Computed values

| Formula | Space group | System | Theory | Remark | Result | experiment |
|---|---|---|---|---|---|---|
| (11-20)-oriented TaMoCN surface | #156 | 8.8 Å film | r²SCAN | - | computed energy gap 0.00 eV | - |
| Mg2TiGeO6 | #146 | - | r²SCAN | doubtful: it includes the strain energy of another functional's geometry | ΔE_f -2.75 eV atom⁻¹ | - |
| Pt2Co3Ni3 | #12 | - | PBEsol | - | mass per unit volume 13.08 g/cm³; avg. NN distance r_NN 2.536 Å; a-axis lattice constant 8.779 Å; length of lattice vector b 5.182 Å; length of lattice vector c 5.072 Å; β angle of the conventional unit cell 125.2 deg | - |
| Na3CaLuSe4 | #215 | neutral Na-on-Lu antisite, 36-atom cell | PBEsol | - | average displacement of first-nearest-neighbor atoms away from the defect site 0.431 Å; max. displacement of host atoms 0.431 Å | - |
| gamma-Si3N4 | #227 | neutral missing N atom, 28-atom cell | PBE | doubtful | total magnetic moment per cell 0.333 μ_B; maximum local spin moment 0.033 μ_B | - |
| HfTi3O8 | #21 | neutral missing O atom (site 2 of 3), 36-atom cell | HSEsol | - | computed largest spacing between adjacent energy levels near the Fermi level 3.049 eV; computed highest occupied to lowest unoccupied eigenvalue gap 0.634 eV; total magnetic moment per cell 0.007 μ_B; maximum local spin moment 0.002 μ_B | - |
| LiBiCl2Br2 | #65 | neutral Br-on-Cl antisite, 24-atom cell, from the pure elements | MACE-MPA-0+D3(BJ) (machine-learned potential) | - | formation enthalpy 0.33 eV | - |
| InGaN2 | R3m | Ge substituting for Ga, 1 in 7 | r²SCAN | - | computed highest occupied to lowest unoccupied eigenvalue gap 0.000 eV | - |
| C40 NbSi2 | - | - | LDA | doubtful: it includes the strain energy of another functional's geometry | ΔE_f -0.63 eV atom⁻¹ | formation enthalpy -0.4774 eV/atom |
| (100)-oriented tetragonal SrTiO3 surface | #140 | 5.4 Å film | PBE | - | computed direct band gap 3.278 eV | bulk SrTiO3 (perovskite, I4/mcm): band gap 3.26 eV (single crystal, 3 K, optical absorption) |
| (100)-oriented AgLiS surface | #63 | 6.8 Å film | LDA | - | valence band maximum below the vacuum level 5.17 eV | - |
| (100)-oriented Ti2IrNiGe2 surface | #31 | 7.7 Å film | PBE | - | electronic density of states near the Fermi level (within about 0.2 eV) 0.858 states/eV per atom | - |
| (100)-oriented Sc3Al2N5 surface | #12 | 4.4 Å film | PBEsol | - | avg. NN distance r_NN 1.901 Å; height difference between the highest and lowest nuclei in the film 3.287 Å; shortest interatomic distance 1.822 Å | - |
| Ge2SiN4 | #122 | Sb incorporated on the Ge sublattice, 1 in 8 | PBE | - | a-axis lattice constant 6.895 Å; length of lattice vector c 6.686 Å; avg. dopant–NN distance (4 neighbors) 2.100 Å; atomic volume change ΔΩ/Ω_0 3.626 % | - |
| InGaAl2N4 | #8 | neutral Ga-on-In antisite (site 1 of 2), 32-atom cell | B3LYP+D4 | - | computed largest spacing between adjacent energy levels near the Fermi level 3.613 eV; computed highest occupied to lowest unoccupied eigenvalue gap 3.613 eV | - |
| La2Bi | #139 | - | PBEsol | - | ΔE_f -0.78 eV atom⁻¹ | - |
| GeSi2O6 | C2 | Bi substituting for Si, 1 in 8 | SCAN | - | total magnetic moment per cell 1 μ_B; maximum local spin moment 0.323 μ_B | - |
| C15 ScAl2 | #227 | - | PBEsol | - | a-axis lattice constant 7.527 Å; mass per unit volume 3.082 g/cm³; avg. NN distance r_NN 2.814 Å; avg. distance from Al to its 6 NNs 2.661 Å | a = 7.58 Å (powder XRD), density 3.017 g/cm³ (X-ray density) |
| W2Mo | #69 | - | PBE | - | electronic density of states near the Fermi level (within about 0.4 eV) 0.535 states/eV per atom | - |
| CuAlCr4S8 | #119 | neutral missing Cr atom, 28-atom cell, from the pure elements | PBE | - | formation enthalpy 3.06 eV | - |
| cubic ScN | - | Zr incorporated on the Sc sublattice, 1 in 16 | PBEsol | - | a-axis lattice constant 4.476 Å; avg. dopant–NN distance (6 neighbors) 2.224 Å; atomic volume change ΔΩ/Ω_0 0.253 % | - |
| (001)-oriented ZrAs2 surface | #62 | 13.7 Å film | PBE | - | surface energy γ 1.20 J m-2 | - |
| AgAl | P-6m2 | (11-20) surface, 8.9 Å film | PBE | - | surface energy γ 0.87 J m-2 | - |
| (10-10)-oriented anti-CdI2-type Ti2O surface | #164 | 15.5 Å film | PBEsol | doubtful: it includes the strain energy of another functional's geometry | surface energy γ 2.82 J m-2 | - |
| MgSc3 | Imm2 | - | LAK | doubtful: it includes the strain energy of another functional's geometry | ΔE_f 0.05 eV atom⁻¹ | - |
| HfZrS6 | Pm | - | PBE+D3(BJ) | - | V/N 20.0 A^3/atom | - |
| Pt6GeGaSi | #174 | - | PET-MAD-S 1.6 (machine-learned potential) | doubtful: the cell and its end members may not have kept one structure | mixing enthalpy with respect to P-6 Pt6GeSi2 and P-6 Pt6GeGa2 -21.52 meV/atom | - |
| YScGa2N4 | #10 | - | LDA | - | mass per unit volume 6.325 g/cm³; avg. NN distance r_NN 2.170 Å; a-axis lattice constant 5.291 Å; length of lattice vector b 3.170 Å; length of lattice vector c 5.492 Å; β angle of the conventional unit cell 110.2 deg | - |
| orthorhombic PtSi | - | neutral missing Pt atom, 32-atom cell, Si-rich | PBE | - | formation enthalpy 0.33 eV | - |
| Ga2TeSe | #156 | freestanding sheet, 1 layer | PBEsol+D3(BJ) | doubtful | valence band maximum below the vacuum level 4.98 eV | - |
| (10-11)-oriented BaCd2P2 surface | #164 | 6.9 Å film | PBE0@PBE | - | computed energy gap 2.33 eV | bulk BaCd2P2 (P-3m1): band gap 1.46 eV (powder, photoluminescence) |
| W3Ge2Si4 | #42 | neutral missing W atom (next to 2 Ge and 8 Si), 27-atom cell, from the pure elements | TPSS | doubtful: it includes the strain energy of another functional's geometry | formation enthalpy 3.18 eV | - |